Formula	Space group	Case	experiment	Method	Remark	Result
Zn₂Cr₃AlSe₈	R3̄m, no. 166	neutral selenium vacancy (next to 1 Al, 2 Cr and 1 Zn), 28-atom cell	-	PBEsol+DMFT	-	highest long-lived on-site d-electron moment in the paramagnetic (PM) phase 3.988 Bohr magnetons; largest instantaneous d-shell magnetic moment 4.090 Bohr magnetons
Sr₂PdAl	R3m, no. 160	-	-	DFT (PBEsol)	-	density of states within about 0.4 eV of the Fermi energy 0.863 states/eV per atom
ScNbO₄ (scandium niobate)	C2/m, no. 12	-	-	DFT (PBEsol)	-	electron effective mass 1.00 m_e
YSc₄In₂N₇	C2/m, no. 12	lead dopant on a scandium site (site 2 of 2), 1 in 8	-	r2SCAN meta-GGA	-	cell length a 10.80 Å; b-axis lattice constant 3.298 Å; c-axis length 9.921 Å; ⟨d_NN⟩ (dopant site, 6-fold coordination) 2.429 Å; change in average atomic volume 2.789 %
In5Ga3P4As4	R3m	neutral P vacancy (site 1 of 4), 48-atom cell	-	r2SCAN meta-GGA	doubtful	total spin moment per cell 0.976 Bohr magnetons
Cu2HgSiSe2Te2	Fmm2	(110) surface, 8.9 Å film	-	DFT-LDA	-	calculated VBM–CBM gap 0.0 eV
TaW₅	C2/m, no. 12	(100) slab, 4.8 Å film	-	HSE06 hybrid DFT	-	work function 4.0 eV
FeRh₂Ge	I4/mmm, no. 139	-	-	DFT (PBEsol)	without LO-TO splitting	maximum zone-center phonon frequency (no LO-TO splitting) 227 1/cm
Zn₂V₃O₈	C2/m, no. 12	-	-	r2SCAN meta-GGA	-	largest local spin magnetic moment μ_spin 0.999 Bohr magnetons
MAX-phase Ti₂GaC	-	molybdenum dopant on a titanium site, 1 in 16	-	r2SCAN+SOC	-	density of states within about 0.4 eV of the Fermi energy 0.359 states/eV per atom
W₂Se₃Te	P2/m, no. 10	-	-	r2SCAN+D3(BJ)	-	atomic volume 22 Å³/atom
ScZnIn₂	Cmcm, no. 63	neutral interstitial hydrogen, 32-atom cell	-	HISS	-	density of states within about 0.4 eV of the Fermi energy 0.312 states/eV per atom
In₂GeO	Fdd2, no. 43	-	-	MS2	doubtful: the average over energy may be far from the value at the Fermi level itself, and can even change the other way	density of states within about 0.4 eV of the Fermi energy 0.137 states/eV per atom
CaNiIn4	Cmcm	(110) surface, 8.5 Å film	-	r2SCAN meta-GGA	-	density of states within about 0.2 eV of the Fermi energy 0.591 states/eV per atom
PdGeS₃	Cmc2₁, no. 36	nanosheet, 3 layers	-	r2SCAN+rVV10	doubtful: the cell may not be fully relaxed	thickness between the outermost atoms 28.95 Å; mean interlayer d-spacing 10.30 Å
α-cristobalite GeO2	P41212	-	GeO2 (P42/mnm): volume = 9.26 Å³/atom (diffraction)	PET-OMat-S (machine-learned potential)	-	atomic volume 16 Å³/atom
Rb₂RuCl₅Br	I4mm, no. 107	(100) slab, 3.5 Å film	-	DFT (PBEsol)	-	net spin moment 0.2 μ_B/atom
RbGaF₃	P1, no. 1	neutral interstitial copper, 30-atom cell	-	HSE06 hybrid DFT	-	maximum displacement of a host atom from its unrelaxed position 1.408 Å
MnFe₈	I4/mmm, no. 139	-	-	r2SCAN meta-GGA	-	calculated VBM–CBM gap 0.0 eV
Ca₅In₂	C2/c, no. 15	mercury dopant on an indium site, 1 in 8	-	vdW-DF3-opt1	doubtful: it includes the strain energy of another functional's geometry	energy of substitution 0.1 eV
Cs₂GeBr₆	Fm3̄m, no. 225	neutral bromine-on-germanium antisite defect, 36-atom cell	-	DFT (PBEsol)	-	total spin moment per cell 1 Bohr magnetons; largest local spin magnetic moment μ_spin 0.321 Bohr magnetons
Mg₂Cd₃STe₄	Cm, no. 8	(010) slab, 9.0 Å film	-	HSE06 hybrid DFT	-	VBM depth below vacuum 6.1 eV
InMnI₃	C2/m, no. 12	(001) slab, 10.6 Å film	-	DFT (PBEsol)	not the ground state	net spin moment 1.0 μ_B/atom
RbLaS₂	R3̄m, no. 166	neutral sulfur vacancy, 28-atom cell	RbLaS2 (R-3m): band gap = 3.84 eV (doped, band edge in photoluminescence excitation)	DFT (PBEsol)	doubtful: the moment doesn't fit the electron count, so bands are partly filled on this k-mesh	calculated max. energy gap near E_F 1.981 eV; calculated energy gap between occupied and unoccupied states 0.000 eV
Sn₄BiTe₅	I4/m, no. 87	selenium dopant on a tellurium site (next to 1 Bi and 5 Sn), 1 in 15	-	DFT (PBEsol)	-	density of states within about 0.4 eV of the Fermi energy 0.381 states/eV per atom
Ta3Nb2C5	Immm	(001) surface, 15.7 Å film	-	r2SCAN meta-GGA	-	surface energy per unit area 3.6 J/m^2
Ca2AgGa3Ge4	P-4m2	-	-	HSE06 hybrid DFT	-	E_f -0.2 eV atom⁻¹
Pt₃Ni₄	Immm, no. 71	-	-	OFR2	-	calculated VBM–CBM gap 0.0 eV
CsCuZrSe₃	Cmcm, no. 63	-	-	HSE06 hybrid DFT	-	calculated max. energy gap near E_F 1.034 eV; calculated energy gap between occupied and unoccupied states 1.034 eV
ZrRu₆P₄	P6̄m2, no. 187	neutral ruthenium vacancy (4-fold site), 33-atom cell, from the pure elements	-	HSE06 hybrid DFT	doubtful: it includes the strain energy of another functional's geometry	E_form 2.1 eV
Ta₃O₇F	Cmmm, no. 65	(010) slab, 16.0 Å film	-	DFT (PBEsol)	-	surface energy per unit area 1.3 J/m^2
L12 Pt₃Sn	-	(311) slab, 3.6 Å film	-	r2SCAN+D3(BJ)-ATM+SOC	-	density of states within about 0.2 eV of the Fermi energy 0.915 states/eV per atom